Computed values

crystal & symmetry & observed & method & remark & atomic volume [A^3/atom] \\
\hline
MnTe2S6 & C2/m & - & rVV10 & - & 23.3 \\
SnCa6SiO2 & P4/mmm & - & rMS-RPBEl & - & 22.6 \\
Al3SbAs2 & Cmcm & - & GGA-PBEsol & - & 19.7 \\
In2Ga2BNP4 & Cm & - & PET-MAD-S 1.6 (machine-learned potential) & - & 18.2 \\
Ni4PtMn3 & C2/m & - & MACE-MPA-0 (machine-learned potential) & - & 12.6 \\
Mn4PAs3 & Pm & - & MACE-MPA-0 (machine-learned potential) & - & 13.7 \\
Cu2GeSeTe2 & Cm & - & PET-OMAD-S (machine-learned potential) & - & 24.6 \\
GeSc2Te4 & I-4m2 & - & PET-OMat-S (machine-learned potential) & - & 29.5 \\
Hf3MgN & Cmcm & - & r²SCAN & - & 17.7 \\
TiW2 & I4/mmm & - & r²SCAN+SOC & - & 15.9 \\
Ru3NbTi2 & P4/mmm & - & SevenNet-l3i5 (machine-learned potential) & - & 15.1 \\
RhSr2 & Fm-3m & - & r²SCAN+D3(BJ) & - & 31.5 \\
Sc4IrBi2 & I4/mcm & - & MACE-MPA-0 (machine-learned potential) & - & 24.7 \\
fcc NpH2 & - & - & LDA & not the ground state & 11.0 \\
SrAs2S4 & P1 & - & GGA-PBEsol & - & 24.9 \\
spinel Al2ZnSe4 & - & Al2ZnSe4 (I-4): volume 23.58 Å³/atom (diffraction) & GGA-PBEsol & - & 21.0 \\
Ir2AgPt3Ni2Al8 & Amm2 & - & r²SCAN & - & 13.7 \\
BaBi2O6 & P-31m & - & r²SCAN & - & 17.5 \\
SrCuSF & P4/nmm & volume 16.94 Å³/atom (diffraction) & r²SCAN+D4 & - & 16.6 \\
MoNbN2 & P6_3/mmc & - & PET-MAD-S 1.6 (machine-learned potential) & - & 10.5 \\
W4Ta7Mo5 & P-43m & - & PET-OMat-S (machine-learned potential) & - & 16.8 \\
CdNi4Y & F-43m & - & r²SCAN & - & 14.1 \\
CdCsAs & P4/nmm & - & PET-OMAD-S (machine-learned potential) & - & 30.5 \\
BaSiTe3 & P-1 & - & HSE & - & 37.9 \\
Co5Fe3 & I4/mmm & - & GGA-PBEsol & - & 10.7 \\
Bi2SnAu3 & Fmmm & - & HSE & - & 24.8 \\
NiPtFe2Mn2 & Amm2 & - & GGA-PBEsol & doubtful & 11.5 \\
BiMgSrI & R-3m & - & LDA & - & 34.9 \\
GaAlCu2O4 & P2/m & - & HSE & - & 10.5 \\
CuPt3Mn & Cmcm & - & SevenNet-0 (machine-learned potential) & not the ground state & 14.6 \\
AuLiP2 & C2/m & - & r²SCAN & - & 19.2 \\
Ta7Ge & Fmmm & - & GGA-PBEsol & - & 17.4 \\